{"compound": "Te₃SeO₈", "space_group": "P1̄", "method": "r2SCAN+D4", "cell volume per atom [Å³ per atom]": 14.7, "lab value": "volume = 14.64 Å³/atom (diffraction)"}
{"compound": "potassium copper telluride KCuTe", "space_group": "P4/nmm", "method": "r2SCAN meta-GGA", "cell volume per atom [Å³ per atom]": 27.1, "lab value": "KCuTe (P63/mmc): volume = 28.57 Å³/atom (diffraction)"}
{"compound": "(PHClF)(PClF₂)", "space_group": "P1", "method": "r2SCAN meta-GGA", "magnetic moment [μ_B/atom]": 0.00}
{"compound": "lithium thallium manganese fluoride LiTl₉Mn₃F₂₄", "space_group": "P4/mmm", "method": "r2SCAN+U", "ΔH_f [eV atom⁻¹]": -2.35}
{"compound": "cesium iron oxide CsFeO₂", "space_group": "I4̄2d", "method": "PBE+U", "magnetic moment [μ_B/atom]": 0.00}
{"compound": "Cs2LiBr3", "space_group": "I-4m2", "method": "r2SCAN+rVV10", "magnetic moment [μ_B/atom]": 0.00}
{"compound": "sodium copper sulfide NaCu₃S₂", "space_group": "Cmme", "method": "HSE06 hybrid DFT", "magnetic moment [μ_B/atom]": 0.00}
{"compound": "cesium copper hydride CsCu₂H₃", "space_group": "C2", "method": "a learned potential, on a structure that the potential relaxed and DFT didn't", "volume after relaxation with a machine-learning interatomic potential instead of DFT [Å³ per atom]": 16.39, "E_f (MLIP energy and geometry, not DFT-relaxed) [eV atom⁻¹]": 0.004, "MLIP energy above competing phases (MLIP-relaxed structure, no DFT relaxation) [meV per atom]": 99}
{"compound": "lutetium manganese silicide LuMnSi₂", "space_group": "I4₁/amd", "method": "r2SCAN meta-GGA", "cell volume per atom [Å³ per atom]": 16.1}
{"compound": "Li2ZnO2", "space_group": "Fdd2", "method": "r2SCANh", "calculated VBM–CBM gap [eV]": 3.99}
{"compound": "B20-type rhodium germanide", "method": "r2SCAN meta-GGA", "cell volume per atom [Å³ per atom]": 14.8, "lab value": "RhGe (Pnma): volume = 15.01 Å³/atom (diffraction)"}
{"compound": "KAuO₂ (potassium aurate)", "space_group": "Pmmm", "method": "r2SCAN+rVV10", "density [g cm⁻³]": 7.23, "ΔE vs. competing phases [meV per atom]": -124, "E_coh [eV atom⁻¹]": 3.55, "lab value": "density = 7.06 g/cm³ (X-ray powder diffraction)"}
{"compound": "Be₃BN₃", "space_group": "P6₃", "method": "r2SCAN meta-GGA", "cell volume per atom [Å³ per atom]": 7.1}
{"compound": "barium beryllium oxide BaBe₄O₅", "space_group": "C2", "method": "r2SCANh", "calculated VBM–CBM gap [eV]": 5.72}
{"compound": "lithium nickel oxide LiNi₄O₅", "space_group": "C2/m", "method": "r2SCAN+U", "magnetic moment [μ_B/atom]": 0.10}
{"compound": "ruthenium boride Ru₂B₃", "space_group": "P6₃/mmc", "method": "DFT (PBE)", "magnetic moment [μ_B/atom]": 0.00}